DFT results

TiWO5 in I4mm was studied in PBE (remark: doubtful), where its electron effective mass m* equals 0.39 mₑ.

Within PBEsol, hexagonal Na3Bi in P63/mmc is found to have a V/N of 29.0 Å^3/atom.

Within PBE, Cd2MnSn2 in Imma is found to have a length of lattice vector a of 4.513 Å, a b of 4.540 Å and a c of 23.35 Å.

ordered RuPdGe0.5Si1.5 in Pm was studied in PET-OMat-S (machine-learned potential), where its ΔEf equals -0.51 eV/atom.

cubic Ca3PCl3 was studied in PBEsol (remark: without LO-TO splitting), where its highest phonon wavenumber at q = 0 (without LO–TO splitting) equals 276 cm⁻¹.

Within r2SCAN0, Ce3ZrO8 in C2/c (+1.2% biaxial strain in the (010) plane) is found to have a calculated minimum direct band gap of 4.631 eV.

BaTiCO in P3m1 was studied in LDA (remark: doubtful), where its electron effective mass m* equals 1.39 mₑ.

Mn2CoNi5 in Pmmm was studied in revPBE, where its calculated Eg equals 0.00 eV.

Within PBEsol, HfZr5O6 in P-6 is found to have a ΔEf of -2.82 eV/atom.

Within PBE, germania in I41/amd is found to have a minimum optical phonon frequency ω_min at the Γ point (imaginary modes negative) of 180.4 cm⁻¹, an average high-frequency dielectric constant of 4.151, a long-wavelength index of refraction (isotropic average) of 2.037 and a birefringence n∥ − n⊥ relative to the optic axis of 0.010. When GeO2 (P42/mnm) is measured, the electronic permittivity is 4.4 (along c). When GeO2 (hexagonal, P3121) is measured, the size of the birefringence is 0.04. When GeO2 (phase not stated) is measured, the refractive index is 2.016 (at 589 nm, 6-coordinate polymorph).

A two-dimensional (2D) nanosheet of indium monosulfide (uniaxial ε = +1.5% along the shortest lattice translation) was studied in r2SCAN+D3(BJ), where its electron affinity equals 4.35 eV.

Within LDA, In2NP in R3m is found to have a V/N of 19.8 Å^3/atom.

MnP-type iron monophosphide was studied in PBEsol, where its d_max from P to its first coordination shell equals 2.571 Å.

Within LAK, InGa2BN4 in Cm (10 GPa) is found to have a calculated minimum direct band gap of 1.812 eV.

ordered Ge0.5Si0.5N in Ima2 (2.5 GPa) was studied in PBE, where its theoretical density equals 4.652 g/cm³, its average nearest-neighbor distance equals 1.824 Å and its average nearest-neighbor distance at the 4-coordinate Ge site equals 2.250 Å.

RhPtO4 in Cmmm (+0.75% uniaxial deformation along [010]) was studied in PBEsol, where its calculated Eg equals 0.00 eV.

Within r2SCAN, Mo2N in I41/amd (-1% biaxial strain in the (001) plane) is found to have an ε⊥ (normal to the (001) plane) of 1.173 %.

Within PBE, Cu3TeS3Cl in R3m (+1% (11-20) biaxial strain) (remark: doubtful) is found to have a hole conductivity effective mass (directional harmonic mean) of 0.970 mₑ.

rock-salt zirconium mononitride in Fm-3m ((001)-plane biaxial strain: +1.5%, cell clamped out of plane) was studied in PBE, where its average nearest-neighbor distance equals 2.297 Å, its shortest Zr nearest-neighbour distance equals 2.297 Å and its d_max from Zr to its first coordination shell equals 2.332 Å.

Ag2Cu2Al in R3m was studied in EAM (force field), where its V/N equals 15.1 Å^3/atom.

Within MACE-MPA-0 (machine-learned potential), Ni6InAs in P4/mmm (-1.5% (001) biaxial strain) is found to have a V/N of 12.1 Å^3/atom.

FeGeSi in Ima2 (ferromagnetic (110) planes stacked antiferromagnetically) was studied in PBEsol, where its V/N equals 12.8 Å^3/atom.

Within PBE, silicon dioxide in P6322 (+2.4% (0001) biaxial strain) is found to have a minimum optical phonon frequency ω_min at the Γ point (imaginary modes negative) of -45.18 cm⁻¹.

Within PBEsol, STO in Amm2 (+2% (010) biaxial strain) is found to have a V/N of 12.2 Å^3/atom. In experiments on unstrained SrTiO3 (Pm-3m), the volume is 11.85 Å³/atom (diffraction).